Calculations on perovskite YTiO₃ (#62) with r²SCAN yield a largest atomic moment of 0.65 μB, a magnetisation of 0.20 T and a lead of parallel spins over the best other order of 10 meV per magnetic atom. As measured, YTiO3 (Pnma) has an ordered moment of 0.77 μB (powder, for Ti, low temperature, neutron diffraction) and a saturation moment per atom of 0.166 μB (single crystal).
With r²SCAN, we obtain for monoclinic CaLaMnNbO₆ (#7) a largest atomic moment of 4.11 μB, a magnetisation of 0.00 T and a lead of parallel spins over the best other order of -12 meV per magnetic atom.